Computed values

With DFT-LDA, we obtain for cubic rubidium magnesium chloride (space group Pm$\bar{3}$m) a V/N of 23.3 Å^3/atom. Experiment gives RbMgCl3 (P63/mmc) a volume of 25.54 Å³/atom (diffraction).
With SOGGA11, we obtain for Ti4AlGeN2 (space group P-6m2) a V/N of 13.3 Å^3/atom.
With DFT-LDA, we obtain for orthorhombic ordered Cd$_{0.6}$Zn$_{0.4}$Se$_{0.4}$Te$_{0.6}$ (space group Imm2) (biaxially strained by +2% in the (010) plane) a V/N of 29.1 Å^3/atom.
Calculations on orthorhombic MoTaSi$_2$ (space group Pmm2) with DFT-LDA yield a V/N of 14.8 Å^3/atom.
With WC, we obtain for Ag2HgSiS2Se2 (space group Fmm2) a V/N of 23.8 Å^3/atom.
With DFT (PBEsol), we obtain for monoclinic Ta$_2$LuYO$_8$ (space group C2) a V/N of 11.9 Å^3/atom.
With DFT-LDA, we obtain for SnSiAs2 (space group I-42d) a V/N of 22.7 Å^3/atom.
With vdW-DF-cx, we obtain for tetragonal CuK$_4$RbO$_2$Te (space group P4/mmm) a V/N of 29.4 Å^3/atom.
Calculations on tetragonal ZnCaSi$_3$ (space group I4mm) with HSE06 hybrid DFT yield a V/N of 18.5 Å^3/atom.
Calculations on antifluorite dimagnesium carbide with DFT (PBEsol) yield a V/N of 13.3 Å^3/atom.
With HSE06 hybrid DFT, we obtain for trigonal Sc$_2$Ti$_6$O (space group P$\bar{3}$m1) a V/N of 16.9 Å^3/atom.
Calculations on CsNaSe (space group P4/nmm) with DFT-LDA yield a V/N of 30.6 Å^3/atom. Experimentally, it has a volume of 33.56 Å³/atom (diffraction).